{"formula": "(0001)-oriented trigonal Mg3BeGa5 surface", "sg": "P321", "xc": "r2SCAN", "vacuum work function [eV]": 3.5}
{"formula": "(1 0 1)-oriented orthorhombic BaPd2Sn surface", "sg": "Pnma", "xc": "r2SCAN", "vacuum work function [eV]": 2.6}
{"formula": "(0 0 1)-oriented tetragonal Sc2AsP surface", "sg": "P4/nmm", "xc": "r2SCAN", "vacuum work function [eV]": 4.4}
{"formula": "(2 1 1)-oriented cubic Fe6Al2C surface", "sg": "Fm-3m", "xc": "r2SCAN", "vacuum work function [eV]": 4.5}
{"formula": "(0 1 1)-oriented orthorhombic dihafnium nitride surface", "sg": "Pnnm", "xc": "r2SCAN", "vacuum work function [eV]": 3.2}
{"formula": "CoIr2", "sg": "P-3m1", "case": "(0001) surface", "xc": "r2SCAN", "vacuum work function [eV]": 5.5}
{"formula": "(01-13)-oriented trigonal yttrium hypocarbide surface", "sg": "P-3m1", "xc": "r2SCAN", "vacuum work function [eV]": 2.8, "measured": "Y2C (R-3m): work function = 2.9 eV (polycrystal, photoelectron spectroscopy)"}
{"formula": "(2 1 0)-oriented tetragonal RhIr3Si2 surface", "sg": "P-4m2", "xc": "r2SCAN", "vacuum work function [eV]": 5.1}
{"formula": "KSc2PaS4", "sg": "R-3m", "case": "(01-18) surface", "xc": "r2SCAN", "vacuum work function [eV]": 2.7}
{"formula": "(0 0 1)-oriented tetragonal Nb2Se surface", "sg": "P4/nmm", "xc": "vdW-DF-cx", "vacuum work function [eV]": 4.1}
{"formula": "(0 0 1)-oriented orthorhombic Ta4B4Sb surface", "sg": "Immm", "xc": "r2SCAN", "vacuum work function [eV]": 4.3}
{"formula": "Pd3Ge", "sg": "Pnma", "case": "(111) surface", "xc": "r2SCAN", "vacuum work function [eV]": 4.6}
{"formula": "OsPt2", "sg": "Immm", "case": "(101) surface", "xc": "r2SCAN", "vacuum work function [eV]": 5.5}
{"formula": "(1 1 0)-oriented orthorhombic ZrMnAl surface", "sg": "Imma", "xc": "r2SCAN", "vacuum work function [eV]": 4.0}
{"formula": "(0001)-oriented trigonal Zr2CSb2 surface", "sg": "P-3m1", "xc": "r2SCAN", "vacuum work function [eV]": 4.8}
{"formula": "(3 1 1)-oriented orthorhombic HoErWB6 surface", "sg": "Pbam", "xc": "r2SCAN+rVV10", "vacuum work function [eV]": 3.8}
{"formula": "(1 0 1)-oriented tetragonal ZrInAl2 surface", "sg": "P4/mmm", "xc": "r2SCAN", "vacuum work function [eV]": 4.0}
{"formula": "V2Mo2C3", "sg": "C2/m", "case": "(31-1) surface", "xc": "r2SCAN", "vacuum work function [eV]": 4.2}
{"formula": "(01-11)-oriented trigonal ScTa3N4 surface", "sg": "P-3m1", "xc": "r2SCAN", "vacuum work function [eV]": 3.5}
{"formula": "(1 0 0)-oriented orthorhombic GdRu2Si surface", "sg": "Cmcm", "xc": "r2SCAN", "vacuum work function [eV]": 3.9}
{"formula": "Ti2Mo2Tc2Al", "sg": "R-3m", "case": "(10-14) surface", "xc": "r2SCAN", "vacuum work function [eV]": 4.0}
{"formula": "Mg2Cu3Si", "sg": "P63/mmc", "case": "(11-20) surface", "xc": "r2SCAN", "vacuum work function [eV]": 4.2}
{"formula": "WRu2Ir", "sg": "P4/mmm", "case": "(221) surface", "xc": "r2SCAN", "vacuum work function [eV]": 4.7}
{"formula": "Hf2Zr5N8", "sg": "R-3m", "case": "(0001) surface", "xc": "r2SCAN", "vacuum work function [eV]": 5.3}
{"formula": "(1 1 1)-oriented cubic MgRuAl2 surface", "sg": "Fm-3m", "xc": "r2SCAN", "vacuum work function [eV]": 3.5}
{"formula": "Ba2Rh2Cu4P5", "sg": "I4/mmm", "case": "(105) surface", "xc": "r2SCAN", "vacuum work function [eV]": 4.1}
{"formula": "(0001)-oriented hexagonal Hf12C8As5 surface", "sg": "P-6m2", "xc": "r2SCAN", "vacuum work function [eV]": 5.7}
{"formula": "(11-22)-oriented trigonal Ta10Ge6Si surface", "sg": "P-31m", "xc": "r2SCAN", "vacuum work function [eV]": 4.3}
{"formula": "(10-10)-oriented hexagonal Nb3IrAl2 surface", "sg": "P6/mmm", "xc": "r2SCAN", "vacuum work function [eV]": 4.4}
{"formula": "(2 0 1)-oriented orthorhombic Zr3Ni2Si3 surface", "sg": "Pnma", "case": "spin-paired calculation", "xc": "r2SCAN", "vacuum work function [eV]": 3.2}
{"formula": "(0 1 0)-oriented orthorhombic LaBiSb surface", "sg": "Cmcm", "xc": "r2SCAN+D4", "vacuum work function [eV]": 4.5}
{"formula": "(1 0 0)-oriented alpha-elemental tantalum surface", "xc": "r2SCAN+rVV10", "vacuum work function [eV]": 3.9, "measured": "work function = 4.15 eV (bcc, single crystal, (100) face, thermionic emission)"}